Calculated properties

DFT-PBEsol run on thallium gallium disulfide, 2D form, +1% biaxial strain in its plane finished: nearest-neighbor distance averaged over all atoms = 2.473 Å, vertical distance between the top and bottom atoms = 4.943 Å, shortest bond length from S to its first coordination sphere = 2.393 Å, longest S bond length in the first coordination shell = 2.554 Å
AM05 run on Li₂SrTa₂S₇ (lithium strontium tantalum sulfide) (I4/mmm, tetragonal), at 8 GPa (remark: doubtful: the average over energy may be far from the value at the Fermi level itself, and can even change the other way) finished: near-Fermi-level density of states (DOS, window half-width ≈ 0.4 eV) = 0.161 states/eV per atom
MACE-MPA-0 (machine-learned potential) run on L10 PtZn, -3.6% biaxial strain in the (001) plane, other dimensions held finished: E(ε) − E(0) = 53.60 meV/atom, direction-averaged in-plane stress σip (positive for tension) = -18.35 GPa
PBE+D3(BJ) run on Sn₃MgO₄ (tin magnesium oxide) (Amm2, orthorhombic) finished: CBM effective mass = 0.32 m₀
PET-OMat-S (machine-learned potential) run on SnGeGaSb₃Te₈ (Pm, monoclinic) finished: heat of formation = -0.06 eV atom⁻¹
HSE06@PBE run on chalcopyrite magnesium silicon nitride (I-42d, tetragonal), +3% uniaxial strain along [110] finished: calculated min. direct gap = 4.965 eV [experimental value: MgSiN2 (Pna21): smallest direct gap 6.35 eV (film, optical transmittance)]
DFT-r2SCAN run on Ag-In-Sn compound Ag₃In₂Sn (P4/mmm, tetragonal) finished: heat of formation = 0.06 eV atom⁻¹
DFT (LDA) run on rutile hafnia finished: calculated Eg = 3.84 eV [experimental value: HfO2 (phase not stated): band gap 5.8 eV (approximate value)]
DFT-PBEsol run on D03 TaW₃ (remark: without LO-TO splitting) finished: highest optical phonon frequency at Γ = 205 cm^-1
DFT-r2SCAN run on Ba4PbSn5O15 (P4/mmm), +2.25% shear strain between [100] and [001] finished: CBM effective mass = 0.22 m₀
HSE06@PBE run on ordered WS₀.₂₅Se₁.₇₅ (Pm, monoclinic), +3.6% shear strain between [010] and [001] finished: calculated Eg = 1.26 eV
PET-MAD-S 1.6 (machine-learned potential) run on Ti2CN (R-3m), +3% uniaxial strain along [1-100] finished: E(ε) − E(0) = 11.12 meV/atom, uniaxial tensile stress (negative in compression) = 12.10 GPa